Computed values

We ran r²SCAN+D3 on Ni3Sn-type Sc$_3$In and found that its volume is 22.7 Å³ per atom. Measurements on it find a volume of 23.13 Å³/atom (diffraction). We ran BLYP on BaHo$_2$ZnO$_5$ in Pnma and found that its volume is 14.5 Å³ per atom. In the lab, it shows a volume of 13.87 Å³/atom (diffraction). When AlBr$_3$ in P2$_1$/c is calculated with MS2 (remark: it relaxed far from the starting structure), the volume is 41.5 Å³ per atom. When AlBr3 (P21/c) is measured, the volume is 34.16 Å³/atom (293 K, diffraction). When rock-salt EuTe is calculated with PBEsol, at 300 K with vibrations, on the crystal relaxed again in that, the volume is 33.1 Å³ per atom. Experimentally, it has a volume of 35.68 Å³/atom (diffraction). When Er$_2$CdS$_4$ spinel is calculated with optB88-vdW, the volume is 24.9 Å³ per atom. In experiments on Er2CdS4 (Fd-3m), the volume is 24.42 Å³/atom (diffraction). When Nb$_2$C in Pnma is calculated with r²SCANh, the volume is 14.0 Å³ per atom. We ran RPBE on K2AgIn3Se6 in C2/c and found that its volume is 33.9 Å³ per atom. When it is measured, the volume is 29.69 Å³/atom (293 K, diffraction). When cotunnite-type ThS$_2$ is calculated with HSE, the volume is 22.3 Å³ per atom. As measured, ThS2 (Pnma) has a volume of 22.29 Å³/atom (diffraction). When wurtz-stannite AgCd$_2$GaS$_4$ is calculated with OFR2, the volume is 23.0 Å³ per atom. When it is measured, the volume is 23.30 Å³/atom (293 K, diffraction). When SeCl$_4$ in C2/c is calculated with r²SCAN+rVV10, the volume is 26.3 Å³ per atom. Measurements on it find a volume of 27.18 Å³/atom (diffraction). When orthorhombic SiS$_2$ is calculated with HSE, the volume is 31.8 Å³ per atom. In the lab, it shows a volume of 24.65 Å³/atom (diffraction). When double perovskite Cs₂TlAgBr₆ is calculated with MS2, the volume is 34.4 Å³ per atom. We ran PBE+U on Eu$_3$Fe$_5$O$_{12}$ in Ia$\bar{3}$d and found that its volume is 12.6 Å³ per atom. Experimentally, it has a volume of 12.20 Å³/atom (diffraction). We ran GGA-PBEsol on YMnO$_3$ in P6$_3$cm and found that its volume is 12.1 Å³ per atom. As measured, it has a volume of 12.52 Å³/atom (200 K, diffraction). We ran B3LYP on B1 CsF and found that its volume is 29.0 Å³ per atom. In the lab, it shows a volume of 27.11 Å³/atom (diffraction). We ran BEEF-vdW on CeVO4 in I41/amd and found that its volume is 15.2 Å³ per atom. Experimentally, it has a volume of 14.83 Å³/atom (diffraction).